monoclinic HgZn3S3Te [Cm], cadmium on the mercury site, sublattice concentration 1/4 by DD-r2SCANH -> calculated widest DOS gap near the Fermi level EF 1.240 eV, calculated energy gap between occupied and unoccupied states 1.240 eV
KNbO3 [Amm2], Cd substituting for K, 1 in 6 by DFT-r2SCAN -> calculated widest DOS gap near the Fermi level EF 2.249 eV, calculated energy gap between occupied and unoccupied states 0.000 eV
LN-type zinc metatitanate, magnesium on the zinc site, sublattice concentration 1/8 by DFT-r2SCAN -> calculated widest DOS gap near the Fermi level EF 3.319 eV, calculated energy gap between occupied and unoccupied states 3.319 eV [measured: undoped ZnTiO3 (R-3): band gap = 3.06 eV]
monoclinic BaLaAuTe3 [P2_1/m] by HSE12 -> calculated widest DOS gap near the Fermi level EF 1.359 eV, calculated energy gap between occupied and unoccupied states 1.359 eV
In4Se3S, Ga substituting for In (site 1 of 4) in a sheet, 12.5% Ga by DFT-HSE06 -> calculated widest DOS gap near the Fermi level EF 2.333 eV, calculated energy gap between occupied and unoccupied states 2.333 eV
tetragonal magnesium orthotitanate (Mg2TiO4) [P4_122] by DD-PBE0 -> calculated widest DOS gap near the Fermi level EF 5.982 eV, calculated energy gap between occupied and unoccupied states 5.982 eV
monoclinic FeSeO3F [P2_1/c], sulfur on the oxygen site (site 1 of 3), sublattice concentration 1/24 by r2SCAN+rVV10 (remark: not the ground state) -> calculated widest DOS gap near the Fermi level EF 1.161 eV, calculated energy gap between occupied and unoccupied states 1.161 eV
monoclinic In2GaP3 [Cm], neutral indium vacancy (site 3 of 4), 36-atom host supercell by vdW-DF2 -> calculated widest DOS gap near the Fermi level EF 0.547 eV, calculated energy gap between occupied and unoccupied states 0.000 eV
cubic LiZrRhSn [F-43m], neutral lithium on the zirconium site, 32-atom host supercell by DFT-r2SCAN -> calculated widest DOS gap near the Fermi level EF 1.255 eV, calculated energy gap between occupied and unoccupied states 0.000 eV
tetragonal Ca2LaAgF8 [I4/mmm], yttrium on the calcium site, sublattice concentration 1/4 by DFT-HSE06 -> calculated widest DOS gap near the Fermi level EF 4.878 eV, calculated energy gap between occupied and unoccupied states 0.000 eV
wurtzite-stannite Cu2CdSiS4 by DFT (LDA) -> calculated widest DOS gap near the Fermi level EF 0.879 eV, calculated energy gap between occupied and unoccupied states 0.879 eV [measured: band gap = 2.45 eV (wurtz-stannite, 300 K, indirect)]
keatite (silica) [P4_32_12], boron on the silicon site (site 1 of 2), sublattice concentration 1/12 by DFT-HSE06 -> calculated widest DOS gap near the Fermi level EF 5.412 eV, calculated energy gap between occupied and unoccupied states 1.897 eV, total spin moment per cell 1 μB, max. atomic spin moment ms 0.383 μB [measured: undoped SiO2 (α-quartz, P3121): band gap = 8.9 eV]
Cs2LiPO4 [Cmc21], Mg substituting for Li, 1 in 4 by AM05 -> calculated widest DOS gap near the Fermi level EF 3.327 eV, calculated energy gap between occupied and unoccupied states 0.342 eV
cubic Ra2LuSbO6 [Fm-3m] by DFT-HSE06 -> calculated widest DOS gap near the Fermi level EF 5.063 eV, calculated energy gap between occupied and unoccupied states 5.063 eV
orthorhombic HMnOCl [Cmc2_1] by DFT-r2SCAN -> calculated widest DOS gap near the Fermi level EF 3.165 eV, calculated energy gap between occupied and unoccupied states 3.165 eV
tetragonal CsRbCa2Bi2 [P4mm] by BLYP -> calculated widest DOS gap near the Fermi level EF 1.091 eV, calculated energy gap between occupied and unoccupied states 1.091 eV
monoclinic HgZn7Se8 [Pm] by DFT-HSE06 -> calculated widest DOS gap near the Fermi level EF 1.709 eV, calculated energy gap between occupied and unoccupied states 1.709 eV
RbK2I3 [P-3m1], neutral I vacancy (next to 3 K and 3 Rb), 24-atom cell by HISS -> calculated widest DOS gap near the Fermi level EF 3.953 eV, calculated energy gap between occupied and unoccupied states 0.274 eV, total spin moment per cell 1 μB, max. atomic spin moment ms 0.027 μB
Ba2BiTaO6 [R-3], In substituting for Bi, 1 in 4 by TASK -> calculated widest DOS gap near the Fermi level EF 3.546 eV, calculated energy gap between occupied and unoccupied states 3.546 eV [measured: Ba2BiTaO6 (R-3): band gap = 3.2 eV (film, 40 nm, optical absorption)]
tetragonal Ga2S2Te [I4_1md], arsenic on the tellurium site, sublattice concentration 1/6 by HSEsol (remark: doubtful) -> calculated widest DOS gap near the Fermi level EF 1.423 eV
orthorhombic TiSi3C4 [Amm2], neutral lithium interstitial, 64-atom host supercell by DFT-HSE06 -> calculated widest DOS gap near the Fermi level EF 2.333 eV, calculated energy gap between occupied and unoccupied states 0.000 eV
orthorhombic PZO (PbZrO3) [Imma], yttrium on the zirconium site, sublattice concentration 1/6 by DFT-HSE06 -> calculated widest DOS gap near the Fermi level EF 2.870 eV, calculated energy gap between occupied and unoccupied states 0.000 eV
Hg2Zn3Se3Te2 [Cm], Fe substituting for Zn (site 1 of 3), 1 in 9 by DFT-HSE06 -> calculated widest DOS gap near the Fermi level EF 0.785 eV, calculated energy gap between occupied and unoccupied states 0.785 eV, total spin moment per cell 4 μB, max. atomic spin moment ms 3.538 μB
orthorhombic In8P6AsSb [Amm2] by DFT-HSE06 -> calculated widest DOS gap near the Fermi level EF 0.743 eV, calculated energy gap between occupied and unoccupied states 0.743 eV
rhombohedral Ba2AuP [R-3m], neutral hydrogen interstitial, 28-atom host supercell by DD-RSH-CAM -> calculated widest DOS gap near the Fermi level EF 0.945 eV, total spin moment per cell 1 μB, max. atomic spin moment ms 0.013 μB
BaAg2F8 [I422], Au substituting for Ag, 1 in 6 by MN12-SX -> calculated widest DOS gap near the Fermi level EF 4.183 eV, calculated energy gap between occupied and unoccupied states 4.183 eV
Ga4P3As [Cc] by DFT-HSE06 -> calculated widest DOS gap near the Fermi level EF 1.970 eV, calculated energy gap between occupied and unoccupied states 1.970 eV [measured: GaP0.75As0.25 (alloy, F-43m): band gap = 2.12 eV (300 K, indirect, single-crystal epitaxial film, optical measurement)]
trigonal Ga5Al3Te3Se5 [P3m1] by HSE06+D3(BJ) -> calculated widest DOS gap near the Fermi level EF 1.236 eV, calculated energy gap between occupied and unoccupied states 1.236 eV
Sr2CaMoO6 [P21/c], Ag substituting for Ca, 1 in 4 by GAM -> calculated widest DOS gap near the Fermi level EF 1.253 eV, calculated energy gap between occupied and unoccupied states 0.000 eV [measured: undoped Sr2CaMoO6 (P21/c): band gap = 2.7 eV (powder, diffuse reflectance)]
tetragonal Cu2CdGeTe4 [I-42m], calcium on the cadmium site, sublattice concentration 1/4 by DFT-HSE06 (remark: doubtful) -> calculated widest DOS gap near the Fermi level EF 0.815 eV
cubic pyrochlore calcium pyroniobate, potassium on the calcium site, sublattice concentration 1/8 by DFT-PBEsol -> calculated widest DOS gap near the Fermi level EF 1.977 eV, calculated energy gap between occupied and unoccupied states 0.000 eV [measured: undoped Ca2Nb2O7 (phase not stated): band gap = 4.3 eV (powder)]
monoclinic Ba2NbN3 [C2/c], neutral niobium vacancy, 24-atom host supercell by DD-PBE0 -> calculated widest DOS gap near the Fermi level EF 1.211 eV, calculated energy gap between occupied and unoccupied states 0.810 eV, total spin moment per cell 5 μB, max. atomic spin moment ms 1.593 μB